Computed values

Calculations on TaMoS4 (P-6m2) with r2SCAN+D3(BJ)-ATM yield an enthalpy of formation of -1.2 eV per atom.

Calculations on W3MoSe5Te3 (P3m1) with rev-vdW-DF2 yield an enthalpy of formation of -0.4 eV per atom.

With DFT (PBEsol), we obtain for monoclinic ordered NiGe0.5Si0.5 (P21) (ε_biax = +0.5% in the (001) plane) an a-axis lattice constant of 4.604 angstrom, a b lattice parameter of 4.550 angstrom, a unit-cell edge length c of 4.568 angstrom, a density of 7.572 g/cm^3, an average nearest-neighbor distance of 2.367 angstrom and a shortest Si–X distance (X in the first shell) of 2.339 angstrom.

Calculations on monoclinic hafnium(IV) oxide (P21/c) with DFT (PBE) yield a shortest Hf–X distance (X any atom) of 2.052 angstrom.

Calculations on rhombohedral Cd4MnS5 (R3m) (ε_biax = -1% in the (0001) plane) with DFT-LDA yield a maximum spin magnetic moment on a single atom of 3.974 Bohr magnetons, an elastic strain energy of 1.643 meV atom⁻¹ and an avg. in-plane stress (+ = tension) of -1.071 GPa.

Calculations on a sheet of GaS (-0.8% uniaxial strain along a shortest lattice vector) with HSE06@PBE yield a calculated energy band gap of 3.5 eV.

Calculations on rhombohedral GdYPt2Pb2 (R3m) with PET-OMat-S (machine-learned potential) yield a bulk modulus of 79 GPa.

With DFT (PBE), we obtain for Heusler ScAg2In an a-axis lattice constant of 6.802 angstrom, a density of 7.927 g/cm^3 and an average nearest-neighbor distance of 2.945 angstrom. As measured, it has a = 6.72 Å.

With MACE-MPA-0 (machine-learned potential), we obtain for rhombohedral ordered ScGa0.5Al0.5O3 (R3) an enthalpy of formation of -3.1 eV per atom.

Calculations on monoclinic ScSbSeTe2 (P21/m) with DFT (PBEsol) yield a direction-averaged hole mass mh (harmonic mean) of 0.504 m₀.

Calculations on CuPt-ordered In0.5Al0.5P with DFT (PBEsol) yield a bulk modulus of 76 GPa.

With r2SCAN meta-GGA, we obtain for tetragonal SnWO5 (I4mm) (fixed TiWO5 cell) a calculated energy band gap of 3.0 eV.